First-principles data

Compound	Symmetry	Case	Theory	Volume [Å³/atom]	measured
orthorhombic AgBrF8Rb2	Immm	-	r²SCAN	17	-
tetragonal Br2GdO4Re	I-4m2	-	r²SCAN	23	-
CuSeCN	P63mc	-	r²SCAN	20	-
monoclinic AgI4Na2	C2/m	-	r²SCAN	36	-
tetragonal F5KSi	P4_2/mmc	-	GGA-PBE	20	-
orthorhombic BaCuGdSe3	Cmcm	-	r2SCAN+rVV10	26	volume = 25.84 Å³/atom (153 K, diffraction)
tetragonal disilicon dinitride oxide	P4_2/m	-	r²SCAN	14	Si2ON2 (Cmc21): volume = 11.76 Å³/atom (diffraction)
L21 AlPd2Ti	-	-	GGA-PBE	15	-
rhombohedral Ba2O8P2Sr	R-3m	-	r²SCAN	14	-
TbTiSi	P4/nmm	-	r²SCAN	21	volume = 20.44 Å³/atom (diffraction)
trigonal HfNb2O9Sr3	P-3m1	non-spin-polarized	r²SCAN	13	-
cubic AlCo2Fe	F-43m	-	r²SCAN	11	-
SrSb2O4	C2	-	r2SCAN+rVV10	18	-
monoclinic BaLaNbO6V	C2/m	-	r²SCAN	13	-
hexagonal Au5Rb	P6/mmm	-	r²SCAN	22	volume = 21.30 Å³/atom (diffraction)
tetragonal ErPdPt2	P4/mmm	-	GGA-PBE	17	-